DFT results

Q: What does HSE06 give for CdPb$_{2}$Se$_{3}$ (P$\bar{3}$m1, no. 164)?
A: The calculated largest energy gap near the Fermi level is 0.951 eV and the calculated E$_{LUMO}$ − E$_{HOMO}$ is 0.951 eV.

Task: estimate the HSE06+D3(BJ) result for HfSSe (P$\bar{1}$, no. 2).
Answer: calculated largest energy gap near the Fermi level 1.482 eV and calculated E$_{LUMO}$ − E$_{HOMO}$ 1.482 eV

Task: estimate the TASK result for cubic CdCl$_{3}$Cs (Pm$\bar{3}$m, no. 221).
Answer: calculated largest energy gap near the Fermi level 3.453 eV and calculated E$_{LUMO}$ − E$_{HOMO}$ 3.453 eV
Experiment gives CdCl3Cs (P63/mmc) an optical gap of 4.75 eV (optical absorption).

Task: estimate the HSE06 result for Ni substituting for Co (3-fold site) in Rb5Co2O4 (P-1) (1 in 8) (remark: doubtful).
Answer: calculated largest energy gap near the Fermi level 2.032 eV

Task: estimate the TASK result for CsK$_{2}$O$_{8}$P$_{2}$Yb (P$\bar{3}$m1, no. 164) (remark: 4f levels left out).
Answer: calculated largest energy gap near the Fermi level 8.683 eV and calculated E$_{LUMO}$ − E$_{HOMO}$ 0.000 eV

Q: What does DSH give for ZrSSe (P2/m)?
A: The calculated largest energy gap near the Fermi level is 1.247 eV and the calculated E$_{LUMO}$ − E$_{HOMO}$ is 1.247 eV.
Measurements on ZrSSe (P-3m1) find a band gap of 1.46 eV (single crystal, n-type, approximate).

Task: estimate the LDA result for In7GaP8 (Fmm2).
Answer: calculated largest energy gap near the Fermi level 0.425 eV and calculated E$_{LUMO}$ − E$_{HOMO}$ 0.425 eV

Q: What does r2SCANh give for the neutral V$_\text{Te}$ defect (site 1 of 5) in Cd$_{4}$Hg$_{2}$SeTe$_{5}$ (P3m1, no. 156) (36 atoms per supercell)?
A: The calculated largest energy gap near the Fermi level is 1.191 eV and the calculated E$_{LUMO}$ − E$_{HOMO}$ is 1.191 eV.

Q: What does LDA give for the neutral F$_\text{i}$ defect in scheelite-type BaO$_{4}$W (I4$_{1}$/a, no. 88) (24 atoms per supercell)?
A: The calculated largest energy gap near the Fermi level is 3.297 eV and the calculated E$_{LUMO}$ − E$_{HOMO}$ is 0.761 eV.

Task: estimate the r2SCAN0 result for the O$_\text{F}$ defect (site 3 of 3) in Ruddlesden-Popper F$_{7}$K$_{3}$Ni$_{2}$ (sublattice concentration 1/14) (remark: not the ground state; doubtful).
Answer: calculated largest energy gap near the Fermi level 3.977 eV

Task: estimate the HSE06+D3(BJ) result for the neutral Ti$_\text{Zr}$ defect (site 2 of 2) in Se$_{10}$Sn$_{2}$TiZr$_{2}$ (P3m1, no. 156) (45 atoms per supercell).
Answer: calculated largest energy gap near the Fermi level 0.764 eV and calculated E$_{LUMO}$ − E$_{HOMO}$ 0.764 eV

Q: What does RS-DDH give for AgCd$_{2}$GaTe$_{4}$ (I$\bar{4}$2m, no. 121)?
A: The calculated largest energy gap near the Fermi level is 1.202 eV and the calculated E$_{LUMO}$ − E$_{HOMO}$ is 1.202 eV.